Calculations on Sc3CuZn2CdSi2 (Amm2) with vdW-DF-cx yield a cell volume per atom of 16.7 Å³ per atom.
Calculations on substitutional indium on the aluminum site in Ca2PdAl3 (R-3m) (1-in-12 replacement) with r²SCAN yield a lattice parameter a of 5.580 Å, a lattice constant c of 13.59 Å, an avg. dopant–NN distance (6 neighbors) of 2.869 Å and an atomic volume change ΔΩ/Ω_0 of 1.523 %.
Experiment gives KCuHfS3 (Cmcm) an optical gap of 1.7 eV (roughly, at an unstated temperature, by diffuse reflectance, on a powder). With GGA-PBEsol, we obtain for neutral antisite hafnium on the copper sublattice in KCuHfS3 (Cmcm) (simulation box of 36 atoms) a calculated width of the largest electronic gap close to E_F of 0.938 eV and a calculated electronic gap between occupied and empty levels of 0.000 eV.
With PET-OMat-S (machine-learned potential), we obtain for SnGe3SeSTe2 (Pm) a transverse acoustic velocity v_T in polycrystalline form of 1.814 km/s and a Debye temperature from elastic constants of 195.7 K.
With GGA-PBEsol, we obtain for substitutional zirconium on the yttrium site in Y2RuFe3 (P63/mmc) (25% Zr doping) a N(E) within ~0.4 eV of E_F of 1.047 states/eV per atom, a near-E_F spin polarization of -15.07 %, a net spin magnetization integrated over the cell of 9.484 μB and a largest local magnetic moment (spin contribution) of 1.783 μB.
With r²SCAN, we obtain for substitutional hafnium on the indium site (site 1 of 3) in In3GaAl3P7 (Imm2) (1-in-6 replacement) a lattice parameter a of 3.973 Å, a b lattice parameter of 3.982 Å, a lattice constant c of 40.01 Å, an avg. dopant–NN distance (4 neighbors) of 2.499 Å and an atomic volume change ΔΩ/Ω_0 of 0.002 %.
Calculations on a neutral native phosphorus interstitial in In2GaP3 (Pmn21) (24-atom host supercell, chemical potentials taken from the elemental phases) with r²SCAN yield a formation enthalpy of 3.28 eV.
Calculations on Ti3WCo2 (P4/mmm) with SevenNet-0 (machine-learned potential) (remark: without LO-TO splitting) yield a highest phonon wavenumber at q = 0 (without LO–TO splitting) of 232 1/cm.